First-principles data

monoclinic Ba6O2Sn [C2/m, No. 12]; r2SCAN+rVV10; formation energy from the elements -1.45 eV per atom
tetragonal SiW2 [I4/mcm, No. 140], (312) slab; DFT-r2SCAN; work function φ 4.57 eV
CsGaP [Immm]; r2SCAN+rVV10; V/N 32.1 Å³/atom
Cr3RhN [Pm-3m]; DFT-r2SCAN; bulk modulus B 161 GPa
hexagonal BiC2Ti3 [P6_3/mmc, No. 194]; DFT-r2SCAN; G 77 GPa; Young's modulus 196 GPa
Rb2Hg3Te4 [Pbcn]; r2SCAN+rVV10; volumetric mass density 6.64 g/cm3; decomposition energy (negative if stable) -27 meV/atom; cohesive energy of the solid 2.15 eV per atom
trigonal As2GdLi3 [P-3m1, No. 164], (0001) slab; DFT-r2SCAN; ionization energy 3.11 eV
cubic Ca3O4Sr [Pm-3m, No. 221], interstitial Mg (Mg_i); the study of a defect (r2SCAN, against HSE06's band edges, with one trapped carrier's self-interaction removed); E_form (mid-gap Fermi level, growth conditions favoring the defect) 1.81 eV; energy to form the interstitial from its elemental reservoir at a mid-gap Fermi level 1.70 eV
B11 CuTi, (101) slab; DFT-r2SCAN; surface energy σ 2.30 J m-2
monoclinic As4Te4 [P2_1/c, No. 14]; r2SCAN+rVV10; magnetic moment per atom 0.00 Bohr magnetons per atom
hexagonal GaGdZn [P6_3/mmc, No. 194]; DFT-r2SCAN; magnetic moment per atom 2.48 Bohr magnetons per atom
tetragonal GaRh2Zr [I4/mmm, No. 139], (112) slab; the study of adsorption in HSE06+D4 (starting from r2SCAN's structures); ΔE_ads of Cl (HSE06-D4) -1.96 eV; E_ads of CO (HSE06+D4) -1.82 eV; HSE06-D4 adsorption energy of Cl relative to that of CO -0.14 eV
Ta4NbOs3 [Pmmm], (001) surface, sites: 1; RPA, on RPBE's structures; RPA adsorption energy of H -0.88 eV
trigonal C3Hf2Ti [P-3m1, No. 164], dilute F solute; DFT-r2SCAN; enthalpy of solution of F substituting for C -4.71 eV; ΔH_sol(F on C site) at saturation 0.07 eV; ΔV per F-for-C substitution 3.5 Å^3
hexagonal FeSb2Sc6 [P-62m, No. 189], (11-20) slab; DFT-r2SCAN; surface energy σ 1.10 J m-2
orthorhombic B4Mg [Pnma, No. 62]; DFT-HSE06; formation energy from the elements -0.15 eV per atom; vs observed: formation enthalpy = -73.67 kJ/mol (calorimetry)
Zn2Ge2AsP3 [C2]; DFT-r2SCAN; formation energy from the elements -0.27 eV per atom
Zr5Ir3 [P63/mcm]; DFT-r2SCAN; volumetric mass density 11.10 g/cm3; decomposition energy (negative if stable) 10 meV/atom; cohesive energy of the solid 7.04 eV per atom; density of states at the Fermi level 0.83 per eV per atom
Lu [P63/mmc], (10-10) surface; r2SCAN+rVV10; surface energy σ 1.34 J m-2
cubic AuNb3 [Pm-3n, No. 223]; DFT-r2SCAN; G 70 GPa; Young's modulus 187 GPa
hexagonal InMo3Se3 [P6_3/m, No. 176]; r2SCAN+rVV10; magnetic moment per atom 0.00 Bohr magnetons per atom
rhombohedral Fe8Hf3Mn [R3m, No. 160]; DFT-r2SCAN; magnetic moment per atom 1.59 Bohr magnetons per atom
orthorhombic MgN4Ta2 [Cmcm, No. 63]; the study of doping limits (r2SCAN, against HSE06's band edges); n-type Fermi-level limit below EC -0.60 eV; p-type pinning level E_pin − E_VBM 1.42 eV
orthorhombic B2N4Nd3 [Immm, No. 71], (101) slab; DFT-PBEsol; surface energy σ 1.57 J m-2